First-principles data

Within EAM (force field), tetragonal ordered W₁.₅Mo₁.₅Pt (space group P4̄m2) (+2.4% biaxial strain in the (001) plane) is found to have an average volume per atom of 17.0 Å³/atom.
Within r²SCAN, cubic CrAg₃Te₄ (space group P4̄3m) is found to have an average volume per atom of 33.6 Å³/atom.
triclinic Ti₃Au₃Zn₃Al₂Ga (space group P1̄) was studied in PBEsol, where its average volume per atom equals 15.3 Å³/atom.
Within r²SCAN, orthorhombic SrCoNiP₂ (space group F222) (I-4m2 order) is found to have an average volume per atom of 16.7 Å³/atom.
Ge4SiC5 (space group R3m) was studied in GFN1-xTB (tight binding), where its average volume per atom equals 13.0 Å³/atom.
tetragonal TaSiP (space group P4/nmm) was studied in GAM, where its average volume per atom equals 13.9 Å³/atom.
Within mBEEF, InPbTe2 (space group P4/mmm) is found to have an average volume per atom of 32.4 Å³/atom.
Within LDA, tetragonal ordered Cd₀.₅Zn₀.₅Se (space group P4/mmm) is found to have an average volume per atom of 19.7 Å³/atom.
Within r²SCAN, tetragonal La₄Ni₈AgHgSb₆ (space group I4̄2m) is found to have an average volume per atom of 19.9 Å³/atom.
BeZn3Te4 (space group I-42m) was studied in vdW-DF3-opt1, where its average volume per atom equals 26.2 Å³/atom.
Within PET-OMat-S (machine-learned potential), monoclinic PtNiCu₃Al₅ (space group Cm) is found to have an average volume per atom of 14.2 Å³/atom.
Ti5TaRu6 (space group Cmmm) (-2% biaxial strain in the (100) plane) was studied in PBEsol, where its average volume per atom equals 14.0 Å³/atom.
trigonal Al₂Cu (space group P3̄m1) was studied in PET-MAD-S 1.6 (machine-learned potential), where its average volume per atom equals 14.4 Å³/atom. When Al2Cu (I4/mcm) is measured, the volume is 14.96 Å³/atom (diffraction).
Within SevenNet-l3i5 (machine-learned potential), orthorhombic Fe₅PtNi₆ (space group Immm) is found to have an average volume per atom of 11.6 Å³/atom.
rhombohedral RbErS₂ (space group R3̄m) (at 4 GPa) was studied in MACE-MPA-0+D3(BJ) (machine-learned potential), where its average volume per atom equals 24.3 Å³/atom. Measurements on RbErS2 (R-3m) at ambient pressure find a volume of 26.67 Å³/atom (293 K, diffraction).
Within PET-OMat-S (machine-learned potential), orthorhombic Sc₂Co₄MgZn (space group Amm2) is found to have an average volume per atom of 13.9 Å³/atom.